First-principles data

PBE0@PBE predicts that a (0001)-oriented surface of beta-trigermanium tetranitride (7.8 Å thick film) has a calculated band gap E_g of 2.51 eV.

DFT (LDA) gives a (010)-oriented surface of orthorhombic NbW [Cmmm] (6.7 Å thick film) a calculated band gap E_g of 0.00 eV.

PBE+D3 predicts that a (001)-oriented surface of NaCl-type silver monochloride (10.9 Å thick film) has a calculated band gap E_g of 1.10 eV. In experiments on bulk AgCl (Fm-3m), the band gap is 3.0 eV.

vdW-DF2 gives a (010)-oriented surface of monoclinic ordered Ge0.75Sn0.25 [P2_1/m] (d_slab = 6.2 Å, hydrogen termination) a calculated band gap E_g of 1.60 eV.

DFT-PBEsol predicts that a (001)-oriented film of hafnium dioxide (HfO2) (slab thickness of about 8 Å) has a calculated band gap E_g of 3.21 eV.

HSE06@PBE gives monoclinic ordered Hf0.5Zr0.5O2 [Pc] a calculated band gap E_g of 5.95 eV.

DFT-HSE06 gives the (110) surface of MgZnO2 [P4/mmm] (6.4 Å film) a calculated band gap E_g of 2.69 eV. In experiments on Mg0.5Zn0.5O (alloy), the band gap is 4.5 eV (film).

DFT-PBEsol gives trigonal MgCdSTe [P3m1] a calculated band gap E_g of 0.57 eV.

DFT (LDA) gives a (11-20)-oriented surface of trigonal Ga2NAs [P3m1] (3.6 Å thick film) a calculated band gap E_g of 1.99 eV.

vdW-DF-cx gives a (001)-oriented surface of monoclinic CoNi3Si4 [P2_1/m] (7.7 Å thick film) a calculated band gap E_g of 0.00 eV.

HSE06@PBE predicts that the (11-20) surface of B2NP [R3m] (8.7 Å film) has a calculated band gap E_g of 1.11 eV.

DFT-PBE gives tetragonal LaOCl [P4/nmm] a calculated band gap E_g of 4.14 eV.

DFT-HSE06 predicts that trigonal Sc2Ge2Se5 [P-3m1] has a calculated band gap E_g of 1.27 eV.

PBE+D3(BJ) gives a (100)-oriented surface of tetragonal lithium calcium germanate (Li2CaGeO4) [I-42m] (12.8 Å thick film) a calculated band gap E_g of 3.61 eV.

DFT-PBEsol predicts that a (010)-oriented surface of monoclinic lead sulphite (PbSO3) [P2_1/m] (10.6 Å thick film) has a calculated band gap E_g of 3.08 eV.

PBE0@PBE predicts that a (10-10)-oriented surface of hexagonal zinc telluride [P6_3mc] (3.7 Å thick film) has a calculated band gap E_g of 3.79 eV. Experimentally, ZnTe (P63mc) has a band gap of 2.3 eV (nanostructure, micro-photoluminescence of single nanowires at room temperature).